Computed values

Q: What does r2SCAN give for ThLa [Pm-3m, cubic]?
A: The volume is 34.2 A^3/atom.

Task: estimate the PBEsol result for RuCo3Ni [R3m].
Answer: N(E) within ~0.2 eV of EF 1.264 states/eV per atom, near-EF spin polarization -38.32 % and maximum spin magnetic moment on a single atom 1.664 μB

Q: What does LAK give for MgY2NiCd [Cmmm] (remark: doubtful: it includes the strain energy of another functional's geometry)?
A: The ΔHf is -0.24 eV atom⁻¹.

Task: estimate the rev-vdW-DF2 result for CuSn3O4 [P4mm, tetragonal] (under biaxial strain of +1.5% in the (100) plane).
Answer: N(E) within ~0.2 eV of EF 0.218 states/eV per atom and mean in-plane stress (negative in compression) 0.820 GPa

Task: estimate the r2SCAN result for HfAgSn [P-62m].
Answer: density 10.89 g/cm3, average nearest-neighbor distance ⟨dNN⟩ 2.816 Å, cell parameter a 7.026 Å, c lattice constant 4.335 Å and mean bond length between the Hf site and its 15 nearest neighbours 3.296 Å

Q: What does CHGNet 0.3.0 (machine-learned potential) give for BN [F-43m, cubic] (under biaxial strain of +1% in the (001) plane)?
A: The frequency of the lowest Γ-point optical mode (negative values denote imaginary frequencies) is 752.4 cm⁻¹.

Q: What does r2SCAN give for B2 MgLa [Pm-3m]?
A: The elastic modulus C44 is 37.51 GPa, the Poisson's ratio (Voigt–Reuss–Hill average) is 0.244, the longitudinal wave velocity of the polycrystalline aggregate is 3.829 km/s, the polycrystalline transverse sound velocity is 2.228 km/s and the Debye temperature from elastic constants is 233.4 K.

Q: What does LDA give for L12-ordered NiPt3 (remark: doubtful)?
A: The average electron speed at the Fermi level is 2.938 10⁵ m/s.

Task: estimate the PBEsol result for Sr2LaTaO6 [Pmm2] (remark: doubtful).
Answer: harmonic mean of the directional hole effective masses 2.696 m0

Task: estimate the PET-OMAD-S (machine-learned potential) result for SrPb3 [Pm-3m] (+2% biaxial strain in the (111) plane).
Answer: volume 31.0 A^3/atom
In the lab, unstrained SrPb3 (P4/mmm) shows a volume of 30.84 Å³/atom (diffraction).

Q: What does PBE give for InGaAl2O6 [R3]?
A: The K0 is 191 GPa.

Task: estimate the BLYP result for SnSiC2 [R3m, rhombohedral].
Answer: ΔHf 0.43 eV atom⁻¹

Task: estimate the PBEsol result for Al3FeCo2Ni2 [I4mm, tetragonal] (+1.6% axial strain along [100] at fixed cross-section).
Answer: average nearest-neighbor distance ⟨dNN⟩ 2.440 Å, shortest Co nearest-neighbour distance 2.415 Å and longest Co bond length in the first coordination shell 2.885 Å

Q: What does vdW-DF-cx give for zinc blende HgSe?
A: The volume is 28.6 A^3/atom.
When it is measured, the volume is 28.15 Å³/atom (diffraction).

Q: What does LDA give for AlGaB2P4 [P-42m, tetragonal]?
A: The ΔHf is -0.26 eV atom⁻¹.

Q: What does PET-MAD-S 1.6+D3(BJ) (machine-learned potential) give for AuSbV2O7 [C2, monoclinic]?
A: The Hill shear modulus is 23.54 GPa, the Young's modulus (Voigt–Reuss–Hill average) is 57.90 GPa, the Poisson's ratio (Voigt–Reuss–Hill average) is 0.230, the longitudinal wave velocity of the polycrystalline aggregate is 3.453 km/s, the polycrystalline transverse sound velocity is 2.045 km/s and the Debye temperature from elastic constants is 277.9 K.